Computed values

A sheet of W2MoS3Se3 (+3.6% uniaxial strain in its plane, at right angles to a shortest lattice vector) was studied in GLLB-SC, where its calculated direct gap Eg,dir equals 1.923 eV.
When WC (P-6m2) is measured, the volume is 10.38 Å³/atom (300 K, diffraction). Within MACE-MPA-0 (machine-learned potential), alpha-WC is found to have a cell volume per atom of 10.2 A^3/atom.
Within PBEsol, orthorhombic ZnCd3S3Se (Imm2) is found to have a crystallographic density Dx of 4.993 g/cc, an avg. NN distance rNN of 2.424 Å, a cell parameter a of 8.148 Å, a b-axis lattice constant of 8.173 Å and a c-axis length of 11.54 Å.
HfZr2TiSi4 (Pm) (+2.4% biaxial strain in the (100) plane, other dimensions held) was studied in PBEsol, where its density of states N(E) averaged over approximately EF ± 0.2 eV equals 0.276 states/eV per atom, its strain-induced change in total energy equals 19.68 meV/atom and its average in-plane stress (tensile positive) equals 7.891 GPa.